DFT results

## FeZrPTe2, 2D sheet
DFT-PBEsol results
computed E_g: 0.00 eV

## tetragonal TiNiSi2 (P4/mmm), (110) plane strained biaxially by -0.75%
DFT-PBE results
D(E) averaged from about 0.2 eV below to about 0.2 eV above E_F: 0.471 states/eV per atom
average electron speed at the Fermi level: 4.107 10⁵ m/s

## monoclinic Ga4As3P (Cm), (001) plane strained biaxially by -2%
PBE+D3+SOC results
computed E_g: 0.73 eV
measured: Ga4As3P (alloy, F-43m): band gap = 1.72 eV (film, photoluminescence)

## monoclinic Cd7SSe2Te4 (Cm), (001) plane strained biaxially by -1.6%
DFT-PBE results
computed E_g: 0.32 eV

## rhombohedral CdZn4S5 (R3m), (10-10) plane strained biaxially by -1.2%
DFT-PBE results
V/N: 20.7 Å3/atom

## orthorhombic ZnGaAlO4 (Imma)
DFT-PBE results
computed lowest direct band-gap energy E_dir: 3.269 eV

## tetragonal Eu2CoAg (P4/mmm)
PET-OMat-S (machine-learned potential) results
V/N: 24.2 Å3/atom

## Li4TaCo3O8 (R-3m)
RPBE results
total magnetic moment per atom: 0.62 Bohr magnetons per atom

## orthorhombic Mo3ReS8 (Pmm2), (010) plane strained biaxially by -2%
GFN1-xTB (tight binding) results
remark: doubtful: it relaxed to a cell whose proportions differ from the given one's by over 8%
V/N: 17.1 Å3/atom

## orthorhombic Ti4RhAl7 (Pmmm)
WC results
D(E) averaged from about 0.4 eV below to about 0.4 eV above E_F: 0.658 states/eV per atom

## tetragonal Ba3Mo2O7 (I4/mmm), under biaxial strain of -3% in the (110) plane, other dimensions fixed
DFT-PBEsol results
mean NN distance: 2.132 Å
minimum first-shell coordination distance d_min of Mo: 1.949 Å
maximum first-shell bond length around molybdenum: 2.002 Å

## orthorhombic KScHf2O6 (Pmm2)
DFT-PBE results
calculated density: 6.165 g cm⁻³
mean NN distance: 2.077 Å
unit-cell parameter a: 3.650 Å
unit cell dimension b: 7.905 Å
lattice parameter c: 5.013 Å
⟨d_NN⟩ (Hf site, 5-fold coordination): 2.022 Å

## orthorhombic WCoSi (Amm2), -1.6% [010] uniaxial strain
DFT-PBE results
unit-cell parameter a: 7.598 Å
unit cell dimension b: 4.766 Å
lattice parameter c: 8.121 Å
calculated density: 12.23 g cm⁻³
mean NN distance: 2.420 Å
minimum first-shell coordination distance d_min of Co: 2.252 Å

## W2TaN3 (P-6m2)
DFT-PBE results
V/N: 10.4 Å3/atom

## TiMoSi (P3m1)
DFT-PBE results
D(E) averaged from about 0.2 eV below to about 0.2 eV above E_F: 0.623 states/eV per atom
average electron speed at the Fermi level: 3.126 10⁵ m/s

## Mn2PtNi5 (P4/mmm)
PET-OMat-S (machine-learned potential) results
E_f: -0.18 eV atom⁻¹